SiCO4 (Cmmm), 15 GPa
functional: HSE06@PBE
calculated band gap: 4.1 eV

ZrSiC2 (P3m1)
functional: PBE
hole mass (harmonic mean over directions): 0.238 m_e

KInOSe (Pmm2), -2.4% [100] uniaxial strain
functional: LDA
density of states within about 0.2 eV of the Fermi level: 0.199 states/eV per atom
mean Fermi velocity: 3.606 10⁵ m/s
energy relative to the unstrained cell: 3.626 meV/atom
uniaxial stress, positive in tension: -2.003 GPa

CaPd2P2 (I4/mmm)
functional: PBEsol
lattice constant a: 4.116 Å
lattice constant c: 9.618 Å
density: 6.418 g/cm³
mean distance to the nearest neighbour: 2.468 Å
shortest distance from P to its first shell of neighbours: 2.173 Å
longest distance from P to its first shell of neighbours: 2.444 Å
observed: a = 4.138 Å (powder X-ray diffraction)

ordered CdS0.25Se0.25Te0.5 (P3m1), +1.5% biaxial strain parallel to (0001)
functional: HSE06@PBE
calculated smallest direct gap: 0.883 eV

Sn3PbSe2Te2 (I4/mmm), +3% biaxial strain in the (001) plane
functional: MACE-MPA-0 (machine-learned potential)
volume: 33 Å³/atom

CoBr2, sheet
functional: PBE
net moment: 1.0 μB/atom

RbPb2I5 (I4/mcm), 4 GPa
functional: PBEsol+D3
remark: doubtful
hole mass (harmonic mean over directions): 0.682 m_e

ordered Cd0.75Zn0.25S0.5Se0.5 (P3m1)
functional: PBEsol+U
volume: 25 Å³/atom

fluorite silica
functional: PET-OMAD-S (machine-learned potential)
volume: 8 Å³/atom
observed: SiO2 (P3121): volume 12.56 Å³/atom (diffraction)

ScPt3 (Pm-3m), on the lattice of GdPt3
functional: MACE-MPA-0 (machine-learned potential)
longitudinal speed of sound in a polycrystal: 3.710 km/s
transverse speed of sound in a polycrystal: 2.007 km/s
elastic Debye temperature: 254.4 K

B2 FeCo (Pm-3m)
functional: r²SCAN
volume: 11 Å³/atom
observed: volume 11.66 Å³/atom (diffraction)

SnSi2Ge3 (I-4m2)
functional: PBEsol
density: 4.610 g/cm³
mean distance to the nearest neighbour: 2.456 Å

Sn3C2Ge (P3m1), at 8 GPa
functional: PBEsol
density of states within about 0.4 eV of the Fermi level: 0.179 states/eV per atom

ZrTiSi4 (F222)
functional: PBE
density of states within about 0.2 eV of the Fermi level: 0.356 states/eV per atom

GaAlN2 (P3m1), -0.8% biaxial strain in the (11-20) plane
functional: CHGNet 0.3.0 (machine-learned potential)
volume: 11 Å³/atom

Ta2Nb4Se15 (Cm)
functional: PBEsol
volume: 26 Å³/atom

tetragonal silicon disulfide
functional: PBE
static permittivity: 7

AgInBi2 (Immm)
functional: PBE
lattice constant a: 3.541 Å
lattice constant b: 4.676 Å
lattice constant c: 13.87 Å
density: 9.267 g/cm³
mean distance to the nearest neighbour: 3.012 Å

ordered W0.75Mo0.25Se0.5Te1.5 (Pm)
functional: r2SCAN+D3(BJ)
shortest distance from Te to its first shell of neighbours: 2.694 Å
longest distance from Te to its first shell of neighbours: 2.802 Å

B2 PdAl
functional: rSCAN
remark: without LO-TO splitting
top optical phonon: 229 cm-1

Ga4Al2P3As3 (Cm), +3% [010] uniaxial strain
functional: GFN1-xTB (tight binding)
energy relative to the unstrained cell: 5.442 meV/atom
uniaxial stress, positive in tension: 2.533 GPa

ZnCu (Pmma)
functional: PBE
volume: 13 Å³/atom
observed: ZnCu (Pm-3m): volume 12.77 Å³/atom (diffraction)

TaSiC2 (P3m1)
functional: PBEsol
elastic Debye temperature: 512.8 K